Computed values

| formula | symmetry | case | theory | remark | result | experimental value |
|---|---|---|---|---|---|---|
| monoclinic SbSeBr | P21/m, #11 | - | HSE06+D3 | - | theoretical density 4.930 g cm⁻³; mean nearest-neighbour distance 2.722 Å; a-axis lattice constant 6.356 Å; unit-cell edge length b 4.051 Å; lattice constant c 7.342 Å; β angle of the conventional unit cell 89.72 deg | SbSeBr (Pnma): density = 5.57 g/cm³ (298 K, X-ray) |
| trigonal Ga4AsSb3 | P3m1, #156 | - | r2SCAN | - | theoretical density 5.465 g cm⁻³; mean nearest-neighbour distance 2.578 Å; a-axis lattice constant 4.245 Å; lattice constant c 14.00 Å; average nearest-neighbor distance at the 4-coordinate Ga site 2.609 Å | - |
| monoclinic SnHf2SiO8 | C2/m, #12 | - | r2SCAN | - | theoretical density 7.828 g cm⁻³; mean nearest-neighbour distance 1.905 Å; a-axis lattice constant 9.224 Å; unit-cell edge length b 6.165 Å; lattice constant c 4.713 Å; β angle of the conventional unit cell 90.26 deg | - |
| hexagonal Nb4AuC2S | P-6m2, #187 | - | r2SCAN | - | theoretical density 9.017 g cm⁻³; mean nearest-neighbour distance 2.327 Å; a-axis lattice constant 3.268 Å; lattice constant c 12.44 Å; average nearest-neighbor distance at the 3-coordinate Nb site 2.198 Å | - |
| tetragonal TiNbIr6 | P4/mmm, #123 | - | r2SCAN | - | theoretical density 18.46 g cm⁻³; mean nearest-neighbour distance 2.734 Å; a-axis lattice constant 3.876 Å; lattice constant c 7.747 Å; average nearest-neighbor distance at the 12-coordinate Ir site 2.740 Å | - |
| cubic AgMgRhH6 | F-43m, #216 | - | r2SCAN | - | theoretical density 5.199 g cm⁻³; mean nearest-neighbour distance 1.809 Å; a-axis lattice constant 6.754 Å; average nearest-neighbor distance at the 12-coordinate Ag site 2.388 Å | - |
| orthorhombic Ni2SeO | Fmmm, #69 | - | r2SCAN | - | theoretical density 6.399 g cm⁻³; mean nearest-neighbour distance 2.054 Å; a-axis lattice constant 6.193 Å; unit-cell edge length b 6.294 Å; lattice constant c 11.31 Å; average nearest-neighbor distance around O (CN = 4) 2.023 Å | - |
| VFe2Rh | I4/mmm | - | PBEsol | doubtful | theoretical density 9.403 g cm⁻³; mean nearest-neighbour distance 2.529 Å; a-axis lattice constant 3.576 Å; lattice constant c 7.335 Å; average nearest-neighbor distance at the 12-coordinate V site 2.550 Å | - |
| cubic CaTiF6 | Fm-3m, #225 | ε_[110] = +2%, uniaxial | r2SCAN | - | theoretical density 2.389 g cm⁻³; mean nearest-neighbour distance 1.918 Å; distance from fluorine to the closest atom in its first coordination shell 1.870 Å; distance from F to its farthest first-shell neighbor 1.871 Å; mean transverse normal strain -0.825 % | - |
| monoclinic Au6Sb3Te2Se | Cm, #8 | - | PBEsol | - | theoretical density 11.51 g cm⁻³; mean nearest-neighbour distance 2.709 Å; a-axis lattice constant 7.074 Å; unit-cell edge length b 12.22 Å; lattice constant c 6.708 Å; β angle of the conventional unit cell 110.5 deg | - |
| cubic NbCoSn | F-43m, #216 | - | r2SCAN | - | theoretical density 8.620 g cm⁻³; mean nearest-neighbour distance 2.568 Å; a-axis lattice constant 5.929 Å; average nearest-neighbor distance at the 4-coordinate Nb site 2.568 Å | density = 8.51 g/cm³ (half-Heusler, polycrystal, 99.86% dense, spark plasma sintered, Archimedes), a = 5.952 Å (diffraction) |
| Sc2O3 | R-3 | - | r2SCAN | - | theoretical density 3.724 g cm⁻³; mean nearest-neighbour distance 2.058 Å; a-axis lattice constant 5.385 Å; lattice constant c 14.69 Å; average nearest-neighbor distance at the 4-coordinate O site 2.131 Å | Sc2O3 (Ia-3): density = 3.8 g/cm³ |